Compound, Space group, System, Functional, Result, experiment
AlAsS2Se2, P-4, uniaxial strain ε = +1% along [110], PBE+D3(BJ), volume 26.0 Å³ per atom, -
α-quartz silicon dioxide, P3_221, "(0001) biaxial strain, ε = +1%", DFT (PBE), volume 12.8 Å³ per atom, unstrained SiO2 (P3221): volume = 12.57 Å³/atom (diffraction)
copper antimony disulfide (CuSbS2), Pnma, uniaxial strain ε = -0.5% along [001], DFT (PBEsol), longest distance from Cu to its first shell of neighbours 2.288 Å; mean transverse strain 0.165 %, -
Rh2CeAs2, P4/nmm, -, MACE-MPA-0 (machine-learned potential), formation energy -0.93 eV per atom, -
TiLaSi, I4_1md, -, MACE-MPA-0 (machine-learned potential), lowest optical phonon at the zone centre (negative if imaginary) 70.30 cm⁻¹, -
WO3, Pm-3m, -, GW (G0W0 from PBE), calculated band gap 0.92 eV, "WO3 (phase not stated): band gap = 2.8 eV (indirect, approximate)"
InGaS2, P-3m1, -0.75% biaxial strain in the (0001) plane, PET-OMAD-S+D3(BJ) (machine-learned potential), volume 22.2 Å³ per atom, -
Sn2SSe, Pmm2, "uniaxial ε_[010] = -1.5%, ε⊥ = 0", DFT (LDA), calculated band gap 0.00 eV, -